At the LDA level, ZrSe$_{2}$ in P4$_{2}$/nmc, tetragonal shows a theoretical direct gap E$_{g}$,dir of 0.348 eV. As measured, ZrSe2 (P-3m1) has a smallest direct gap of 1.61 eV. According to PBEsol, open-framework Si (Si24) in Cmcm, orthorhombic (-3.6% strain along the [010] axis, no transverse cell relaxation) has a theoretical direct gap E$_{g}$,dir of 0.324 eV. As measured, unstrained Si (Cmcm) has a smallest direct gap of 1.39 eV (powder, optical absorption edge). According to PBE+D3, KCaCO$_{3}$F in P$\bar{6}$m2, hexagonal (biaxial ε$_{∥}$ = -3.6%, (0001) plane) has a theoretical direct gap E$_{g}$,dir of 4.543 eV. According to PBE, an atomically thin sheet of ZnBi$_{2}$Te$_{4}$ (isotropic in-plane strain of +1.2%) has a theoretical direct gap E$_{g}$,dir of 1.032 eV. At the HSE06@PBE level, Bi$_{2}$O$_{2}$Se in I4/mmm, tetragonal (under biaxial strain of +3.6% in the (110) plane, other dimensions fixed) shows a theoretical direct gap E$_{g}$,dir of 1.776 eV. According to r2SCAN, ZnCdSb$_{2}$O$_{7}$ in Imma, orthorhombic has a theoretical direct gap E$_{g}$,dir of 1.583 eV. At the GW (G0W0 from PBE) level, periclase (MgO) (+1.5% strain along the [110] axis, no transverse cell relaxation) shows a theoretical direct gap E$_{g}$,dir of 6.648 eV. Experiment gives unstrained MgO (magnesia, Fm-3m) a band gap of 7.8 eV. According to PW91, BaLa$_{2}$TiO$_{6}$ in R32, rhombohedral (pressurized to 4 GPa) has a theoretical direct gap E$_{g}$,dir of 2.250 eV. At the GW (G0W0 from LDA) level, cubic SrZrO$_{3}$ in Pm$\bar{3}$m, cubic shows a theoretical direct gap E$_{g}$,dir of 5.516 eV. According to HSE06, ordered Ge$_{0.5}$Si$_{0.5}$O$_{2}$ in C2, monoclinic (biaxial ε$_{∥}$ = -3%, (001) plane) has a theoretical direct gap E$_{g}$,dir of 6.395 eV. According to LDA, ordered Hf$_{0.25}$Zr$_{0.25}$Ti$_{0.5}$O$_{2}$ in P2, monoclinic has a theoretical direct gap E$_{g}$,dir of 2.794 eV. According to mBJ, ScInGa$_{2}$O$_{6}$ in R3, rhombohedral (biaxial ε$_{∥}$ = +1%, (0001) plane) has a theoretical direct gap E$_{g}$,dir of 4.459 eV.